| formula | symmetry | system | theory | remark | result | experiment |
|---|---|---|---|---|---|---|
| cubic Laves phase Ni2Ca | - | - | DFT-r2SCAN | - | volume 15 Å³/atom | - |
| NbSiAs | P4/nmm | - | DFT-r2SCAN | - | average DOS within approximately ±0.2 eV of the Fermi level 0.184 states/eV per atom; intraband plasma frequency ω_p (isotropic average) 2.141 eV; Drude plasma frequency for light polarized in the basal plane 2.205 eV; c-axis unscreened plasma energy 2.007 eV; directionally averaged resistivity–mean free path product 50.79 10⁻¹⁶ Ω m²; basal-plane ρλ 46.97 10⁻¹⁶ Ω m² | - |
| rocksalt niobium carbide | - | biaxially strained by +1.6% in the (111) plane, cell otherwise fixed | AM05 | - | average DOS within approximately ±0.2 eV of the Fermi level 0.378 states/eV per atom; avg. Fermi velocity v_F 7.821 10⁵ m/s; intraband plasma frequency ω_p (isotropic average) 7.328 eV; Drude plasma frequency for light polarized in the basal plane 7.277 eV; c-axis unscreened plasma energy 7.427 eV; directionally averaged resistivity–mean free path product 7.270 10⁻¹⁶ Ω m² | - |
| MoP | P-6m2 | +4.5% biaxial strain in the (10-10) plane, other dimensions held | DFT-PBEsol | without LO-TO splitting | highest phonon wavenumber at q = 0 (without LO–TO splitting) 358 1/cm | unstrained MoP (P-6m2): highest zone-centre phonon = 409 cm⁻¹ (single crystal, Raman at room temperature) |
| cesium auride | Pm-3m | (001) plane strained biaxially by +0.5% | DFT-PBEsol | - | bulk elastic modulus 15 GPa | - |
| strontium nitride hydride | R-3m | - | DFT-PBEsol | - | lattice constant a 3.766 angstrom; lattice parameter c 18.73 angstrom; mass density 4.120 g/cm^3; mean nearest-neighbour (NN) spacing 2.622 angstrom | - |
| zincblende zinc selenide | - | pressure: 1.5 GPa | DFT-PBEsol | - | effective mass of electrons 0.10 mₑ | ZnSe (zincblende, F-43m) at ambient pressure: electron mass = 0.17 m_e (300 K, density-of-states) |
| hexagonal Na3Sb | P63/mmc | - | DFT-PBEsol | - | lattice constant a 5.318 angstrom; lattice parameter c 9.463 angstrom; mass density 2.733 g/cm^3; mean nearest-neighbour (NN) spacing 3.109 angstrom | a = 5.366, c = 9.515 Å (hexagonal), density = 2.68 g/cm³ (hexagonal, calculated from X-ray cell) |
| zinc silicon nitride | R-3m | +1.5% strain applied along the [1-100] axis | DFT-PBEsol | - | calculated lowest direct band-gap energy E_dir 2.695 eV | - |
| WNbAlC | P-6m2 | - | DFT (LDA) | - | average DOS within approximately ±0.2 eV of the Fermi level 0.379 states/eV per atom | - |
| rocksalt rubidium iodide | Fm-3m | - | PET-OMAD-S (machine-learned potential) | - | Hill shear modulus 4.97 GPa; Young's modulus (Voigt–Reuss–Hill average) 12.95 GPa; C11 25.89 GPa; C12 3.56 GPa; C44 2.68 GPa; isotropic Poisson ratio (VRH) 0.304 | shear modulus = 4.9 GPa (polycrystal, 298 K), Young's modulus = 13 GPa (polycrystal, 298 K), C11 = 25.85 GPa (rock salt, single crystal), C12 = 3.7 GPa (NaCl structure, single crystal, 298 K, adiabatic, ultrasonic), C44 = 2.81 GPa (single crystal, 240 K), Poisson's ratio = 0.304 (NaCl structure, polycrystal, 298 K, Voigt-Reuss-Hill average of single-crystal constants, from single-crystal elastic constants) |
| AgInTe2 | I-42d | - | DFT-PBE | - | volume 35 Å³/atom | volume = 33.02 Å³/atom (diffraction) |
| titanium tungsten nitride TiW2N3 | P-6m2 | - | DFT-PBEsol | - | E_form -0.9 eV per atom | - |
| cesium gold sulfide CsAu3S2 | P-3m1 | - | WC | - | volume 29 Å³/atom | volume = 28.11 Å³/atom (diffraction) |
| titanium niobium hydride TiNb3H8 | Pm-3m | - | DFT-PBEsol | - | mass density 6.176 g/cm^3; mean nearest-neighbour (NN) spacing 1.917 angstrom; lattice constant a 4.481 angstrom; mean interatomic distance between titanium and its 8 nearest neighbouring atoms 1.905 angstrom; mean interatomic distance between niobium and its 8 nearest neighbouring atoms 1.952 angstrom | - |
| intermetallic CoAl3 | P4/mmm | - | DFT-PBEsol | without LO-TO splitting | highest phonon wavenumber at q = 0 (without LO–TO splitting) 318 1/cm | - |
| ZB indium phosphide | - | - | DFT-PBEsol | - | lattice constant a 5.879 angstrom; mass density 4.766 g/cm^3; mean nearest-neighbour (NN) spacing 2.546 angstrom | a = 5.869 Å (cubic), density = 4.78 g/cm³ (zincblende) |
| ordered Al0.5In0.5P | P-4m2 | - | DFT-PBEsol | - | volume 23 Å³/atom | - |
| wurtzite boron phosphide | P63mc | pressure: 8 GPa | DFT-PBEsol | - | volume 11 Å³/atom | BP (F-43m) at ambient pressure: volume = 11.68 Å³/atom (diffraction) |
| WGeC2 | P3m1 | - | DFT-PBEsol | - | average DOS within approximately ±0.2 eV of the Fermi level 0.230 states/eV per atom; avg. Fermi velocity v_F 5.344 10⁵ m/s; Hill shear modulus 95.29 GPa; Young's modulus (Voigt–Reuss–Hill average) 247.7 GPa; C11 354.1 GPa; C12 124.5 GPa | - |
| tungsten aluminum carbide WAlC2 | P3m1 | - | DFT-PBEsol | - | elastic Debye temperature θ_D 414.2 K | - |
| alpha-lithium aluminate | - | pressure: 1.5 GPa | HSE06@PBE | - | calculated lowest direct band-gap energy E_dir 8.501 eV | - |
| C15 Mo2Zr | Fd-3m | (001) plane strained biaxially by -1.2% | DFT-PBE | - | average DOS within approximately ±0.2 eV of the Fermi level 0.558 states/eV per atom; strain energy 3.976 meV per atom; average in-plane stress (tensile positive) -2.876 GPa | - |
| AlB2-type MgB2 | P6/mmm | - | DFT (LDA) | without LO-TO splitting | highest phonon wavenumber at q = 0 (without LO–TO splitting) 708 1/cm | - |
| OsO2 | P42/mnm | +3% biaxial strain in the (001) plane, other dimensions held | revPBE | - | average DOS within approximately ±0.2 eV of the Fermi level 0.579 states/eV per atom | - |
| intermetallic ZrCu | P4/nmm | - | DFT-r2SCAN | - | E_form -0.1 eV per atom | - |
| fluorite-type scandium dihydride | - | - | DFT-PBEsol | without LO-TO splitting | highest phonon wavenumber at q = 0 (without LO–TO splitting) 1205 1/cm | - |
| ordered Sc0.5In0.5N | P-4m2 | - | MACE-MPA-0 (machine-learned potential) | without LO-TO splitting | highest phonon wavenumber at q = 0 (without LO–TO splitting) 571 1/cm | - |
| indium scandium nitride In2ScN3 | P-3m1 | - | PBEsol on HSE06 bands + spin-orbit coupling | - | orientation-averaged electron mobility at room temperature 1101 cm²/Vs; in-plane (basal) electron mobility at room temperature 1071 cm²/Vs; c-axis electron mobility μ_n (300 K) 1162 cm²/Vs; directionally averaged hole mobility at room temperature 116.2 cm²/Vs; hole mobility perpendicular to the c axis at room temperature 149.2 cm²/Vs; μ_h along c at room temperature 50.15 cm²/Vs | - |
| hafnium titanium nitride HfTi2N3 | P-3m1 | - | DFT-PBEsol | - | average DOS within approximately ±0.2 eV of the Fermi level 0.354 states/eV per atom; Hill shear modulus 186.6 GPa; Young's modulus (Voigt–Reuss–Hill average) 459.4 GPa; C11 518.9 GPa; C12 138.8 GPa; C13 188.7 GPa | - |
| intermetallic PtCu2Al | P-3m1 | - | DFT-r2SCAN | - | elastic Debye temperature θ_D 352.8 K | - |
| sodium azide | R-3m | - | SevenNet-l3i5 (machine-learned potential) | - | volume 15 Å³/atom | - |